Calculated properties

Crystal  Space group  observed  Theory  Result
Lu3Na7O12Ti2  P2  -  HSE06, of the electrons alone, at long wavelengths  refractive index 1.839; Δn 0.204
CsF3Ge  R3m  -  r2SCAN, of the electrons alone, at long wavelengths  refractive index 1.566; Δn 0.001
FeSeZr  F-43m  -  r2SCAN, of the electrons alone  refractive index 4.422; Δn 0.000
KNa2(IO3)3  P3c1  -  r2SCAN, of the electrons alone, at long wavelengths  refractive index 1.801; Δn 0.098
Na2PdTe2  Cmc2_1  -  r2SCAN, of the electrons alone, at long wavelengths  refractive index 3.002
Ba2ZnO3  Cmcm  -  r2SCAN, of the electrons alone, at long wavelengths  refractive index 1.994; Δn 0.137
tetragonal TlInSe2  I4/mcm  refractive index 3.26 (at 1150 nm, along c, Sellmeier fit to earlier ellipsometry data)  r2SCAN, of the electrons alone, at long wavelengths  refractive index 2.829; Δn 0.145
AuNaTe  Cmcm  -  r2SCAN, of the electrons alone, at long wavelengths  refractive index 2.509; Δn 0.581
scheelite-type erbium vanadate  -  -  r2SCAN, of the electrons alone, at long wavelengths  refractive index 2.162; Δn 0.103
Li3Sn3AsP2  P31m  -  r2SCAN, of the electrons alone  refractive index 3.249; Δn 0.641
PtSnTh  F-43m  -  r2SCAN, of the electrons alone  refractive index 4.684; Δn 0.000
nitrate of potash  P6_322  KNO3 (Pnma): refractive index 1.335 (at 589 nm, lower of two listed indices); KNO3 (orthorhombic nitre, Pnma): size of the birefringence 0.17 (at 589 nm)  r2SCAN, of the electrons alone, at long wavelengths  refractive index 1.402; Δn 0.147
Li5Ta5W3O24  R3  -  r2SCAN, of the electrons alone, at long wavelengths  refractive index 2.221; Δn 0.003
yttrium orthocobaltite  Pnma  -  r2SCAN, of the electrons alone, at long wavelengths  refractive index 2.854; Δn 0.093
O6PbTeW  Cm  -  r2SCAN, of the electrons alone, at long wavelengths  refractive index 2.210; Δn 0.087
ReO3-type scandium(III) fluoride  -  refractive index 1.401 (at 589 nm)  r2SCAN, of the electrons alone, at long wavelengths  refractive index 1.457; Δn 0.000
B-ditantalum pentoxide  -  Ta2O5 (phase not stated): refractive index 2.28 (at 400 nm)  r2SCAN, of the electrons alone, at long wavelengths  refractive index 2.266; Δn 0.193
niobium oxydiiodide  C2  -  r2SCAN, of the electrons alone  refractive index 2.618; Δn 0.628
B2F7Rb  C2  -  r2SCAN, of the electrons alone, at long wavelengths  refractive index 1.298; Δn 0.015
V2O5  Imm2  V2O5 (Pmmn): refractive index 2.42  r2SCAN, of the electrons alone, at long wavelengths  refractive index 2.385; Δn 0.396
anhydrous calcium sulfate  I4_1/amd  CaSO4 (anhydrite, Cmcm): refractive index 1.575, size of the birefringence 0.044 (at 589 nm)  r2SCAN, of the electrons alone, at long wavelengths  refractive index 1.623; Δn 0.080
FK2P3Th2  R-3m  -  r2SCAN, of the electrons alone, at long wavelengths  refractive index 2.749; Δn 1.014
rhombohedral lead(II) zirconate  R3m  PbZrO3 (Pbam): refractive index 2.18 (at 589 nm, middle principal value)  r2SCAN, of the electrons alone, at long wavelengths  refractive index 2.327; Δn 0.053
Mg2N3Ta  Imm2  -  r2SCAN, of the electrons alone, at long wavelengths  refractive index 2.703; Δn 0.520
vanadium antimonate  I4_1/a  -  r2SCAN, of the electrons alone, at long wavelengths  refractive index 2.969; Δn 0.444
BaPbF4  P4/mmm  -  r2SCAN, of the electrons alone, at long wavelengths  refractive index 1.641; Δn 0.020
Cl3LuY  C2/m  -  r2SCAN, of the electrons alone  refractive index 2.537; Δn 0.661
B2CdO6Zr  R-3  -  r2SCAN, of the electrons alone, at long wavelengths  refractive index 1.906; Δn 0.122
Ca3P2  P-3m1  -  r2SCAN, of the electrons alone, at long wavelengths  refractive index 2.540; Δn 0.074
F6TiTl2  P-3m1  -  r2SCAN, of the electrons alone, at long wavelengths  refractive index 1.764; Δn 0.051
F5HfK  Pnma  -  r2SCAN, of the electrons alone, at long wavelengths  refractive index 1.431; Δn 0.028
TlAgTe  Pnma  -  PBEsol, of the electrons alone, at long wavelengths  refractive index 4.564; Δn 0.463